NaCaTlSi in F-43m / rev-vdW-DF2 / B0: 36 GPa
TiRu6Si5 in Cmmm, [010] axis strained uniaxially by +1% / r2SCAN / calculated band gap: 0.00 eV
Mn2Fe4SiGe in P4/mmm / r2SCAN (remark: doubtful: it relaxed to a cell whose proportions differ from the given one's by over 8%) / cell volume per atom: 11.7 Å3/atom
C4H4N8 in P2_1/c, pressure: 1 GPa / BEEF-vdW (remark: doubtful) / directional harmonic mean hole mass ⟨1/mh*⟩⁻¹: 3.892 m_0
Ba2La2Cu2Se3S3 in Pm, +4.5% biaxial strain in the (001) plane / HSE06 / unit cell dimension a: 9.377 Å / unit-cell parameter b: 4.392 Å / c: 8.861 Å / calculated density: 4.734 g/cc / avg. NN distance rNN: 2.707 Å / shortest Cu–neighbor distance in the first coordination shell: 2.311 Å
YLuBi2 in P4/mmm, with the lattice vectors of YUBi2 / HSE06 / calculated band gap: 0.00 eV
Fe3Co3Ni4 in P3m1 / r2SCAN (remark: doubtful: it includes the strain energy of another functional's geometry) / ΔHf: 0.03 eV atom⁻¹
wolframite-type MgMoO4 / r2SCAN / 50th-percentile optical transition energy: 6.185 eV
SnO in P6_3mc, with the lattice vectors of PbO / HSE06 / calculated band gap: 2.08 eV; vs experimental value: unstrained SnO (P4/nmm): band gap 0.7 eV
Ta8Ni3Pt in Ibam / r2SCAN / ΔHf: -0.31 eV atom⁻¹
Fe3MnSi4 in R3 / PBEsol / cell volume per atom: 10.8 Å3/atom
Ta4Pd3Au in Pm / PBEsol / ΔHf: -0.16 eV atom⁻¹